| Formula | Space group | Case | Theory | Result | measured |
|---|---|---|---|---|---|
| YNiSb | F-43m | - | HSE06 | theoretical minimum direct energy gap 1.54 eV | - |
| monoclinic Cl8In2Mn3 | C2/m, monoclinic | - | r²SCAN+U+rVV10 | theoretical energy gap 3.50 eV | - |
| orthorhombic Ca2Cu | Pnma, orthorhombic | - | rev-vdW-DF2 | mass density 2.70 g/cm^3; energy relative to competing phases -6 meV atom⁻¹; electronic density of states at the Fermi level N(EF) 0.74 per eV per atom | - |
| La2NCl | R-3m | - | r2SCAN | magnetic moment per atom 0.00 μB/atom | - |
| orthorhombic Al2MgN4Si | Pmn2_1, orthorhombic | (230) surface | r²SCAN+rVV10 | surface energy per unit area 2.43 J/m2 | - |
| triclinic NbO12Y5Zr | P1, triclinic | - | r2SCAN | magnetic moment per atom 0.00 μB/atom | - |
| orthorhombic As2Ba2Cd | Cmc2_1, orthorhombic | - | optB86b-vdW | volume 32.1 Å³/atom | volume = 32.18 Å³/atom (150 K, diffraction) |
| xenotime-type scandium arsenate | - | - | HSE06 | theoretical minimum direct energy gap 6.02 eV | - |
| argyrodite-type Ag7S6Ta | Pc, monoclinic | - | HSE06 | theoretical minimum direct energy gap 1.69 eV; theoretical Eg (with SOC) 1.68 eV | - |
| tetragonal GeIn2Te | I-42d, tetragonal | - | r2SCAN | ΔHf -0.25 eV/atom | - |
| Zn2PN3 | Cmc21 | - | an optimally tuned hybrid (PBE-based, with a spin-orbit correction) | excess of the minimum direct energy gap over Eg as predicted by the optimally tuned hybrid 0.81 eV | - |
| Cs6OBr4 | R-3c | - | r2SCAN | magnetic moment per atom 0.00 μB/atom | - |
| triclinic S3Sb16Se21 | P-1, triclinic | Ni in an interstitial position (Ni_i) | the study of a defect (r²SCAN+rVV10, against HSE06's band edges) | mid-gap defect formation energy in the most favourable chemical-potential limit 1.01 eV; interstitial E_f at EF = Eg/2 (elemental chemical potential) 0.43 eV | - |
| orthorhombic strontium orthostannate | Pbam, orthorhombic | (001) surface | r2SCAN | surface energy per unit area 0.99 J/m2 | - |
| monoclinic AlGa3Zr3 | C2/m, monoclinic | - | r2SCAN | theoretical energy gap 0.00 eV | - |
| orthorhombic Ba8MnO32Sr23 | Pmmm, orthorhombic | - | PBE0 | mass density 5.28 g/cm^3; energy relative to competing phases 63 meV atom⁻¹ | - |